First-principles data

C14H8Te2 in P21/c | HSE06+D3(BJ) | electron effective mass 1.63 m₀
MgI2, 2D form | r2SCAN | average nearest-neighbor distance 2.932 Å | thickness between the outermost atoms 3.328 Å | lattice constant a 4.181 Å | average nearest-neighbor distance at the 6-coordinate Mg site 2.932 Å
LiNbPt2 in P4/mmm | r2SCAN | average DOS within approximately ±0.2 eV of the Fermi level 0.589 states/eV per atom
BeSiN2 in Pca21 | r2SCAN | total-energy difference E − E(ordered Pna21) 110.8 meV per atom
AlVCl4I2 in C2/m | rVV10 | net magnetization 0.25 μ_B/atom
Ga8N3As4Sb in P3m1 | PBEsol | average DOS within approximately ±0.4 eV of the Fermi level 0.139 states/eV per atom
CuAgHgSiS4 in I-4 | HSE12s | theoretical smallest direct gap 1.783 eV
Co2Pt3 in R-3m | r2SCAN | crystallographic density D_x 16.86 g/cm^3 | average nearest-neighbor distance 2.568 Å | lattice constant a 2.707 Å | unit cell dimension c 32.73 Å | average nearest-neighbor distance at the 12-coordinate Co site 2.621 Å
InSn in P-6m2 | LDA | volume 25.4 Å3/atom
CBr3F3Ge in C2/m | LDA | hole effective mass (harmonic mean over directions) 1.563 m₀
CoPt2Ge4 in C2/m | PBEsol | volume 15.7 Å3/atom
Hf11Ru in Immm, -2.4% biaxial strain in the (010) plane | r2SCAN | volume 21.0 Å3/atom
9R-ZnS | revTPSS | theoretical smallest direct gap 2.252 eV [observed: ZnS (zincblende, F-43m): band gap 3.68 eV (300 K)]
LuPt3Ge in P4mm | HSE06 | theoretical band gap E_g 0.00 eV
Li2SrPH in Cmcm | evGW0@r²SCAN | theoretical smallest direct gap 3.031 eV
Mn3Sn in P63/mmc | r2SCAN | average DOS within approximately ±0.2 eV of the Fermi level 0.792 states/eV per atom | spin polarization near the Fermi level -53.59 % | highest spin moment of any atom 3.828 μ_B [observed: ordered moment 3 μB (for Mn, by neutron diffraction)]
MoRu2Al6 in Fmmm | r2SCAN | formation energy per atom -0.52 eV atom⁻¹
NpCuSbO in P4/nmm, +3.6% shear strain between [110] and [001] | WC | net magnetization 0.82 μ_B/atom
V2GaC MAX phase, +1% biaxial strain in the (0001) plane | r2SCAN | strain along the (0001) plane normal -0.779 %
MgPbSeTe in Pmm2, on the lattice of MgHgSeTe | LAK | theoretical smallest direct gap 1.959 eV
Mo3PtS7Te in Pm, -1.2% uniaxial strain along [100] | rev-vdW-DF2 (remark: doubtful: the average over energy may be far from the value at the Fermi level itself, and can even change the other way) | average DOS within approximately ±0.4 eV of the Fermi level 0.164 states/eV per atom
RbKSrCr2O8 in R3m | HSE06 | theoretical smallest direct gap 4.664 eV
Cr4MgGa in P4/nmm | r2SCAN (remark: not the ground state; doubtful) | spin polarization near the Fermi level -0.69 % | highest spin moment of any atom 2.965 μ_B | VRH Poisson's ratio 0.185 | longitudinal sound velocity v_l (polycrystalline) 6.021 km/s | polycrystalline shear wave velocity 3.742 km/s | Debye temperature Θ_D from the average sound velocity 510.4 K
CH4 in I-43m, at 1 GPa | HSE06+D3 (remark: doubtful) | hole effective mass (harmonic mean over directions) 1.622 m₀